First-principles data

Within HSE, triclinic cupric hexafluorosilicate [P-1, no. 2] is found to have an electronic permittivity of 2.12, a refractive index of 1.45, a birefringence of 0.047, a reflectance below the gap of 0.034 and an electronic polarisability of 5.65 Å³ per formula unit. orthorhombic Sm3TaO7 [Cmcm, no. 63] was studied in r²SCAN (remark: has imaginary modes), where its electronic permittivity equals 4.37, its refractive index equals 2.09, its birefringence equals 0.038, its reflectance below the gap equals 0.125, its electronic polarisability equals 19.4 Å³ per formula unit and its highest polar longitudinal frequency equals 699 cm-1. Within HSE, orthorhombic K2PtSe2 [Immm, no. 71] is found to have an electronic permittivity of 5.34, a refractive index of 2.31, a birefringence of 0.901, a reflectance below the gap of 0.157 and an electronic polarisability of 18.6 Å³ per formula unit. Within r2SCAN and r2SCAN+rVV10, triclinic UH4C8O6 [P-1, no. 2] is found to have an electronic permittivity of 3.37, an ionic permittivity of 1.71, a refractive index of 1.84, a birefringence of 0.468, a reflectance below the gap of 0.087 and an electronic polarisability of 22.9 Å³ per formula unit. orthorhombic strontium niobium oxynitride [Ima2, no. 46] was studied in HSE, where its electronic permittivity equals 5.48, its refractive index equals 2.34, its birefringence equals 0.159, its reflectance below the gap equals 0.161 and its electronic polarisability equals 9.62 Å³ per formula unit. Within r²SCAN, trigonal Hg2ZnS3 [P3m1, no. 156] is found to have an electronic permittivity of 8.47, an ionic permittivity of 8.21, a refractive index of 2.91, a birefringence of 0.024, a reflectance below the gap of 0.239 and an electronic polarisability of 24.3 Å³ per formula unit. h-YFO [P63/mmc, no. 194] was studied in HSE, where its electronic permittivity equals 4.43, its refractive index equals 2.10, its birefringence equals 0.006, its reflectance below the gap equals 0.127 and its electronic polarisability equals 8.03 Å³ per formula unit. In the lab, YFeO3 (Pnma) shows a size of the birefringence of 0.034 (single crystal, n_a - n_b, light along c, wavelengths 1100-1800 nm; later compensator data somewhat smaller, polarization rotation spectrum). monoclinic SrAgSbTe3 [P21/m, no. 11] was studied in r2SCAN and r2SCAN+rVV10, where its electronic permittivity equals 12.6, its ionic permittivity equals 33.0, its refractive index equals 3.56, its birefringence equals 0.643, its reflectance below the gap equals 0.315 and its electronic polarisability equals 35.8 Å³ per formula unit. tetragonal Ag2Bi2O2SeS [P4mm, no. 99] was studied in HSE, where its electronic permittivity equals 9.55, its refractive index equals 3.09, its birefringence equals 0.154, its reflectance below the gap equals 0.261 and its electronic polarisability equals 26.1 Å³ per formula unit. monoclinic SrBi2O4 [C2/m, no. 12] was studied in r2SCAN and r2SCAN+rVV10, where its electronic permittivity equals 4.66, its ionic permittivity equals 10.4, its refractive index equals 2.16, its birefringence equals 0.232, its reflectance below the gap equals 0.134 and its electronic polarisability equals 16.3 Å³ per formula unit. monoclinic CaY2Te2Se2 [P2/m, no. 10] was studied in HSE, where its electronic permittivity equals 6.28, its refractive index equals 2.51, its birefringence equals 0.198, its reflectance below the gap equals 0.185 and its electronic polarisability equals 33.3 Å³ per formula unit. InRuO4 [P2/c] was studied in HSE, where its electronic permittivity equals 6.63, its refractive index equals 2.58, its birefringence equals 0.263, its reflectance below the gap equals 0.194 and its electronic polarisability equals 10.9 Å³ per formula unit. tetragonal Cd2SnGeP4 [I-4, no. 82] was studied in HSE, where its electronic permittivity equals 9.82, its refractive index equals 3.13, its birefringence equals 0.029, its reflectance below the gap equals 0.266 and its electronic polarisability equals 34.2 Å³ per formula unit. Cu(SCN)2 [P-1] was studied in r2SCAN+rVV10 and HSE06, where its electronic permittivity equals 4.36, its ionic permittivity equals 2.23, its refractive index equals 2.09, its birefringence equals 0.894, its reflectance below the gap equals 0.124 and its electronic polarisability equals 14.7 Å³ per formula unit. Within HSE, triclinic SrV3(BO3)4 [P1, no. 1] is found to have an electronic permittivity of 4.70, a refractive index of 2.17, a birefringence of 0.338, a reflectance below the gap of 0.136 and an electronic polarisability of 26.7 Å³ per formula unit. tetragonal Ag2CuVTe4 [P-42m, no. 111] was studied in r2SCAN and r2SCAN+rVV10, where its electronic permittivity equals 9.07, its ionic permittivity equals 0.97, its refractive index equals 3.01, its birefringence equals 0.191, its reflectance below the gap equals 0.251 and its electronic polarisability equals 40.5 Å³ per formula unit. Within HSE, monoclinic Cs2NbF6 [C2/m, no. 12] is found to have an electronic permittivity of 2.27, a refractive index of 1.51, a birefringence of 0.026, a reflectance below the gap of 0.041 and an electronic polarisability of 12.3 Å³ per formula unit. rhombohedral ZnMn2SnO6 [R3, no. 146] was studied in r2SCAN+U and HSE06, where its electronic permittivity equals 6.49, its ionic permittivity equals 10.0, its refractive index equals 2.55, its birefringence equals 0.092, its reflectance below the gap equals 0.190 and its electronic polarisability equals 16.8 Å³ per formula unit. Within r2SCAN+U and HSE06, orthorhombic SmVO3 [Pnma, no. 62] is found to have an electronic permittivity of 4.79, an ionic permittivity of 14.0, a refractive index of 2.19, a birefringence of 0.052, a reflectance below the gap of 0.139 and an electronic polarisability of 7.75 Å³ per formula unit. Within r²SCAN, orthorhombic lanthanum disulphide is found to have an electronic permittivity of 7.47, an ionic permittivity of 10.8, a refractive index of 2.73, a birefringence of 0.240, a reflectance below the gap of 0.215 and an electronic polarisability of 11.4 Å³ per formula unit. trigonal Cs2Sn(NH2)6 [P-3, no. 147] was studied in HSE, where its electronic permittivity equals 2.98, its refractive index equals 1.73, its birefringence equals 0.051, its reflectance below the gap equals 0.071 and its electronic polarisability equals 21.5 Å³ per formula unit. rhombohedral trinickel tellurate [R3, no. 146] was studied in r2SCAN+U and HSE06, where its electronic permittivity equals 4.34, its ionic permittivity equals 5.11, its refractive index equals 2.08, its birefringence equals 0.001, its reflectance below the gap equals 0.124 and its electronic polarisability equals 13.1 Å³ per formula unit. tetragonal Ag2AlBS4 [I-4, no. 82] was studied in HSE, where its electronic permittivity equals 5.70, its refractive index equals 2.39, its birefringence equals 0.088, its reflectance below the gap equals 0.168 and its electronic polarisability equals 21.7 Å³ per formula unit. Within HSE, hexagonal CsHg(NO3)Cl2 [P63/mmc, no. 194] is found to have an electronic permittivity of 2.66, a refractive index of 1.63, a birefringence of 0.050, a reflectance below the gap of 0.058 and an electronic polarisability of 14.9 Å³ per formula unit. In the lab, it shows a size of the birefringence of 0.145 (at 546 nm).